beta-WB: theory against experiment

Superconducting temperature
- calculated, PBEsol + SOC: 5.9 K
- calculated, PBEsol + SOC, by McMillan's formula: 6.7 K
- calculated, PBEsol + SOC, by Allen and Dynes formula: 6.9 K
- calculated, r2SCAN, by Allen and Dynes formula: 6.6 K
- calculated, r2SCAN, by McMillan's formula: 6.4 K
- calculated, isotropic Eliashberg theory in PBEsol: 5.4 K
- calculated, anisotropic Eliashberg theory in r2SCAN: 6 K
- calculated, Eliashberg theory (on r2SCAN's linear response, with PBEsol's spin-orbit correction), by isotropic Eliashberg theory: 6.3 K
- calculated, r²SCAN: 5.7 K
- calculated, anisotropic Eliashberg theory in PBEsol: 5.8 K
- calculated, isotropic Eliashberg theory in r2SCAN: 5.7 K
- expt.: 2.8 K (by magnetic measurements)

Melting point
- calculated, r²SCAN: 2697 K
- expt.: 2800 °C, or 3073 K (β, congruent, approximate)
- expt.: 2665 °C, or 2938 K (β, orthorhombic)
- expt.: 2928 K

Band gap
- calculated, HSE: 0.00 eV
- calculated, r²SCAN: 0.00 eV
- calculated, optB88-vdW: 0.00 eV
- calculated, GGA-PBEsol: 0.00 eV
- calculated, optB86b-vdW: 0.00 eV
- calculated, AM05: 0.00 eV
- calculated, MS2: 0.00 eV
- calculated, HSE03: 0.00 eV
- calculated, LDA+SOC: 0.00 eV
- calculated, r2SCAN+SOC: 0.00 eV
- calculated, WC: 0.00 eV
- calculated, r2SCAN+rVV10: 0.00 eV
- calculated, DFT-LDA: 0.00 eV
- calculated, GGA-PBE: 0.00 eV
- expt.: 0 eV (β, orthorhombic Bf CrB-type, metallic, no gap)